Computed values

ordered HgSe₀.₄Te₀.₆ (space group R3m)
functional: MS1
ΔEf: -0.22 eV/atom

CaAl₂C₂ (space group P-3m1)
functional: RPA@r2SCAN
ΔEf: -0.39 eV/atom

ordered Y₂In₀.₅Al₀.₅ (space group P-6m2)
functional: DFT (PBEsol)
ΔEf: -0.36 eV/atom

Ca2Si (space group Fm-3m)
functional: RPA@r2SCAN
ΔEf: -0.48 eV/atom
measured: Ca2Si (Pnma): formation enthalpy -0.5804 eV/atom (powder, 298 K, Knudsen effusion mass spectrometry and microbalance)

Ta₂Ti₃C₂N₃ (space group P3m1)
functional: DFT (r2SCAN)
ΔEf: -1.03 eV/atom

Ag₃TiF₇ (space group Cm)
functional: DFT (LDA)
ΔEf: -2.41 eV/atom

Pt₂Te₂ClF₃ (space group P1)
functional: rVV10
ΔEf: -1.08 eV/atom

MgBi₂Te₄ (space group R-3m)
functional: SevenNet-l3i5+D3(BJ) (machine-learned potential)
ΔEf: -0.41 eV/atom

MgAg₂SnSSe₃ (space group Cm)
functional: BEEF-vdW
ΔEf: -0.52 eV/atom

Nb₂WC₂ (space group R3m)
functional: PET-OMat-S (machine-learned potential)
ΔEf: -0.39 eV/atom

SrLu₂O₄ (space group Fd-3m)
functional: SOGGA
ΔEf: -3.32 eV/atom

Ga₄N₃P (space group Cm)
functional: DFT (r2SCAN)
ΔEf: -0.39 eV/atom

HfZrTiMnAl3 (space group P3m1)
functional: mBEEF
remark: doubtful
ΔEf: -0.35 eV/atom

ZnIn₂O₄ (space group R3m)
functional: r2SCAN+D4
ΔEf: -1.74 eV/atom

Cu2Al2Te3Se (space group C2)
functional: hybrid DFT (HSE06)
ΔEf: -0.58 eV/atom

LaY₂Si₆ (space group R-3m)
functional: PET-OMat-S (machine-learned potential)
ΔEf: -0.57 eV/atom

Ra₄S₃O (space group C2/m)
functional: hybrid DFT (HSE06)
ΔEf: -2.05 eV/atom

rhombohedral BaBiO₃ (space group R-3)
functional: LAK
remark: doubtful: it includes the strain energy of another functional's geometry
ΔEf: -2.01 eV/atom

OsIr₇ (space group Fm-3m)
functional: hybrid DFT (HSE06)
ΔEf: 0.03 eV/atom

IrRhCdPb (space group F-43m)
functional: DFT (LDA)
ΔEf: 0.17 eV/atom

RbSrMg₄ (space group F-43m)
functional: hybrid DFT (HSE06)
remark: doubtful: it includes the strain energy of another functional's geometry
ΔEf: 0.09 eV/atom

HfTa₃C₄ (space group Pm-3m)
functional: OFR2
ΔEf: -0.84 eV/atom

BaAuSn (space group P-6m2)
functional: OFR2
ΔEf: -0.75 eV/atom

PdSi (space group P4/nmm)
functional: AM05
ΔEf: -0.59 eV/atom
measured: PdSi (Pnma): formation enthalpy -54 kJ/mol, or -0.28 eV/atom